Simulation summary

formula & symmetry & case & functional & average volume per atom [Å³/atom] & lab value \\
\hline
KTiF2Cl2 & P4/mmm & - & DFT (PBEsol) & 20.6 & - \\
AlGeNO2 & Imma & - & DFT (r2SCAN) & 9.3 & - \\
Ti8Ge & I4/mmm & - & GFN1-xTB (tight binding) & 17.2 & - \\
La4Al2O & I4/mmm & - & hybrid DFT (HSE06) & 28.8 & - \\
LaLuCu2Ni2 & P-3m1 & - & DFT (PBEsol) & 17.6 & - \\
SrMg2Ni & Cmcm & - & PET-OMat-S (machine-learned potential) & 24.1 & - \\
W3Ru2 & R-3m & - & DFT (PBEsol) & 15.0 & - \\
La2Zn5Al3 & P-4m2 & at 3 gigapascals & r2SCAN+SOC & 19.2 & - \\
MoPt2 & Immm & at 12 gigapascals & DFT (r2SCAN) & 14.6 & MoPt2 (Immm) at ambient pressure: volume = 15.06 Å³/atom (diffraction) \\
NiAg8 & I4/mmm & - & DFT (r2SCAN) & 16.5 & - \\
RhZn13 & C2/m & - & HSEsol & 14.2 & - \\
Sr2Ca3Pt2 & C2/m & - & mBEEF & 32.6 & - \\